Computed values

1. magnesium telluride [#216], at 4.5 GPa: MGGAC calculated minimum vertical band gap 4.698 eV [observed: MgTe (F-43m) at ambient pressure: band gap = 3.5 eV (quoted in the Experimental column of Table 1)]
2. arsenic(III) chloride [#148], at 3 GPa: evGW0@r2SCAN calculated minimum vertical band gap 5.894 eV
3. actinium(III) oxide [#164], -1% biaxial strain in the (0001) plane: HSE06 calculated minimum vertical band gap 5.323 eV, strain energy 2.640 meV per atom, mean in-plane normal stress in the tension-positive convention -2.243 GPa
4. Pb₅HgS₃Te₃ [#156]: HSE06 calculated minimum vertical band gap 1.141 eV, 50th-percentile optical transition energy 2.728 eV
5. NaSrLaBr₆ [#143]: GW (G0W0@HSE06) calculated minimum vertical band gap 6.672 eV
6. In₄Al₂P₅As [#156], +1.6% biaxial strain in the (0001) plane, other dimensions held: HSE06 calculated minimum vertical band gap 1.456 eV, directionally averaged hole effective mass (harmonic mean) 0.264 m_0, strain energy 6.654 meV per atom, mean in-plane normal stress in the tension-positive convention 2.670 GPa
7. C₆H₁₀Cl₄N₄Pt [#2], at 1.5 GPa: r2SCAN+D3(BJ) calculated minimum vertical band gap 2.713 eV
8. AgCuBi₂O₂S₂ [#115]: HSE06+D3(BJ) calculated minimum vertical band gap 1.765 eV, directionally averaged hole effective mass (harmonic mean) 0.536 m_0, 50th-percentile optical transition energy 5.507 eV
9. K2Li4SbAs [Pmm2], +2.25% biaxial strain in the (001) plane: PBEsol+D3(BJ) calculated minimum vertical band gap 1.018 eV
10. orthorhombic lanthanum tantalate: HSE06 calculated minimum vertical band gap 4.951 eV
11. aluminium niobate [#18], +1% biaxial strain in the (100) plane: r²SCAN calculated minimum vertical band gap 3.037 eV
12. K2NiF4-type Ca2SiO4 [I4/mmm]: WC calculated minimum vertical band gap 5.090 eV
13. CsAu₂P [#141]: HSE06 calculated minimum vertical band gap 2.111 eV
14. scheelite-type PWO, +1% uniaxial strain along [001], other dimensions held: HSEsol calculated minimum vertical band gap 4.595 eV [observed: unstrained PbWO4 (I41/a): band gap = 4.7 eV (thermoluminescence and photocurrent)]
15. HgHfN₂ [#156]: B3PW91 calculated minimum vertical band gap 1.704 eV
16. Au₂ZnSnS₄ [#121]: AK13 calculated minimum vertical band gap 0.270 eV
17. Ag₅F₄I [#87], +2.25% biaxial strain in the (001) plane: M08-SO calculated minimum vertical band gap 4.896 eV
18. Cd₃Zn₂Te₄Se [#8]: PBEsol calculated minimum vertical band gap 0.625 eV
19. C₆H₁₄N₂ [#14]: r2SCAN+D3(BJ)-ATM calculated minimum vertical band gap 4.952 eV
20. HfWO₅ [#6], +2% biaxial strain in the (001) plane: WC calculated minimum vertical band gap 1.656 eV
21. MgHg2Zn3Te6 [Pmm2], at 2 GPa: HSE06 calculated minimum vertical band gap 1.474 eV, directionally averaged hole effective mass (harmonic mean) 0.235 m_0
22. WAlO₄ [#12], +1% biaxial strain in the (100) plane: HSE06 calculated minimum vertical band gap 2.382 eV, strain energy 2.535 meV per atom, mean in-plane normal stress in the tension-positive convention 4.379 GPa
23. AgScSeS [R3m], on the lattice of AgInSeS: PBEsol calculated minimum vertical band gap 1.434 eV
24. lead(II,IV) oxide [#135]: vdW-DF3-opt1 calculated minimum vertical band gap 1.270 eV